[PBE] RbYS2 [R-3m], -2% biaxial strain in the (11-20) plane: lattice parameter along the a axis = 4.031 Å, unit-cell edge length c = 22.57 Å, crystal density = 3.683 g/cm³, avg. NN distance rNN = 2.868 Å, d_min(S–first shell) = 2.739 Å, largest S–ligand distance in the first coordination shell = 2.775 Å; vs measured: unstrained RbYS2 (R-3m): a = 4.044 Å (X-ray diffraction)
[PBEsol] cadmium mercury zinc sulfide (CdHg2ZnS4) [Amm2, orthorhombic], (100) biaxial strain, ε = +4.5%: lattice parameter along the a axis = 3.881 Å, b-axis lattice constant = 8.495 Å, unit-cell edge length c = 12.01 Å, crystal density = 5.930 g/cm³, avg. NN distance rNN = 2.475 Å, d_min(S–first shell) = 2.400 Å
[PBE] lead titanium niobium oxide (Pb2TiNbO6) [P4/mmm, tetragonal], (001) biaxial strain, ε = -1.5%: lattice parameter along the a axis = 3.970 Å, unit-cell edge length c = 8.153 Å, crystal density = 8.416 g/cm³, avg. NN distance rNN = 2.144 Å, d_min(Ti–first shell) = 1.985 Å, largest Ti–ligand distance in the first coordination shell = 2.027 Å
[PBE] intermetallic PtNiCu6 [P4/mmm, tetragonal], (001) biaxial strain, ε = +1.5%: lattice parameter along the a axis = 3.737 Å, unit-cell edge length c = 7.111 Å, crystal density = 10.62 g/cm³, avg. NN distance rNN = 2.553 Å, d_min(Cu–first shell) = 2.527 Å, largest Cu–ligand distance in the first coordination shell = 2.642 Å
[PBE] strontium ruthenium tin oxide (Sr2RuSnO6) [P4/mmm, tetragonal]: lattice parameter along the a axis = 4.013 Å, unit-cell edge length c = 8.182 Å, crystal density = 6.189 g/cm³, avg. NN distance rNN = 2.169 Å
[LDA] SnSi3 [P3m1], -0.8% uniaxial strain along [11-20]: lattice parameter along the a axis = 3.995 Å, unit-cell edge length c = 6.635 Å, crystal density = 3.696 g/cm³, avg. NN distance rNN = 2.402 Å, d_min(Si–first shell) = 2.348 Å, largest Si–ligand distance in the first coordination shell = 2.578 Å
[r²SCAN] β-quartz silicon(IV) oxide, +0.75% strain applied along the [1-100] axis: lattice parameter along the a axis = 5.089 Å, unit-cell edge length c = 5.523 Å, crystal density = 2.426 g/cm³, avg. NN distance rNN = 1.609 Å, d_min(O–first shell) = 1.609 Å, largest O–ligand distance in the first coordination shell = 1.610 Å; vs measured: unstrained SiO2 (high quartz (hexagonal), P6222): a = 5.01, c = 5.47 Å (high-temperature form); unstrained SiO2 (β-quartz, P6222): density 2.53 g/cm³
[PBE] NbFeCaSrO6 [F-43m, cubic] (remark: doubtful: the run may have ended in a false, metastable or unconverged electronic or spin state): lattice parameter along the a axis = 7.857 Å, crystal density = 5.101 g/cm³, avg. NN distance rNN = 2.117 Å, d_min(Ca–first shell) = 2.778 Å, largest Ca–ligand distance in the first coordination shell = 2.778 Å
[PBE] cobalt nickel boride (CoNi3B2) [Fmm2, orthorhombic], (001) biaxial strain, ε = +0.75%: lattice parameter along the a axis = 4.267 Å, b-axis lattice constant = 7.090 Å, unit-cell edge length c = 7.004 Å, crystal density = 8.044 g/cm³, avg. NN distance rNN = 2.129 Å, d_min(B–first shell) = 2.121 Å
[PBE+U] CrNa3P2O8 [C2/c, monoclinic]: lattice parameter along the a axis = 9.174 Å, b-axis lattice constant = 5.058 Å, unit-cell edge length c = 14.05 Å, lattice angle β of the conventional cell = 91.30 degrees; vs measured: a = 8.998, b = 4.978, c = 13.783 Å (80 K, synchrotron powder diffraction, on the paper's own axes)
[r²SCAN] intermetallic Au3CuSn4 [C2/m, monoclinic]: lattice parameter along the a axis = 13.15 Å, b-axis lattice constant = 4.336 Å, unit-cell edge length c = 7.438 Å, crystal density = 10.71 g/cm³, avg. NN distance rNN = 2.731 Å, lattice angle β of the conventional cell = 124.3 degrees
[PBE] intermetallic Fe3PtNi2 [C2/m, monoclinic], (001) biaxial strain, ε = +1%: lattice parameter along the a axis = 8.299 Å, b-axis lattice constant = 3.678 Å, unit-cell edge length c = 5.159 Å, crystal density = 10.75 g/cm³, avg. NN distance rNN = 2.523 Å, d_min(Fe–first shell) = 2.503 Å